First-principles data

- VGe2 (0001) surface (P6222), 4.4 Å film: DFT (LDA) electron work function 4.6 eV
- ZrSi2, (001)-oriented film, about 9 Å thick: DFT-PBE electron work function 4.3 eV
- ZrNiGe2 (Pmn21), (100) surface, 3.9 Å film: DFT-PBE electron work function 4.4 eV
- Ta2PdSe6 (C2/m), two-dimensional structure, 1 layer: DFT-PBE electron work function 5.1 eV
- NbN, (11-20)-oriented film, about 9 Å thick, with Sc for the outermost Nb: DFT-PBEsol electron work function 3.0 eV
- 4H-Au (0001) surface (P63/mmc), 11.9 Å film: DFT-PBEsol electron work function 5.3 eV; vs measured: Au (Fm-3m): work function = 5.1 eV (photoelectric)
- WN2 (11-20) surface (P-6m2), 7.2 Å film: DFT-PBEsol electron work function 3.9 eV
- anti-rutile Ti2N (001) surface, 4.5 Å film: revPBE electron work function 2.7 eV
- WCr2Si6 (001) surface (C222), 19.2 Å film: DFT (r2SCAN) (remark: doubtful) electron work function 4.1 eV
- InAlBi2 (11-20) surface (R-3m), 6.4 Å film: DFT-PBE electron work function 4.0 eV
- Hf3TaSe8 (C2/m), two-dimensional structure, 2 layers: DFT (LDA) electron work function 5.4 eV
- VAu4 (110) surface (I4/m), 9.2 Å film: DFT-PBE electron work function 4.9 eV
- NaTh3 (Pm-3m), (111) surface, 11.4 Å film: DFT (r2SCAN) electron work function 3.4 eV
- TaSe2 (P63/mmc), two-dimensional structure, 1 layer: PBE+D3(BJ) electron work function 5.4 eV; vs measured: TaSe2 (P63/mmc): work function = 5.5 eV (film, 4 layers, in-situ ultraviolet photoemission)
- HfSi, (100)-oriented film, about 14 Å thick: optB88-vdW electron work function 3.2 eV
- NiB, (001)-oriented film, about 9 Å thick, with P for the outermost B: revPBE electron work function 4.6 eV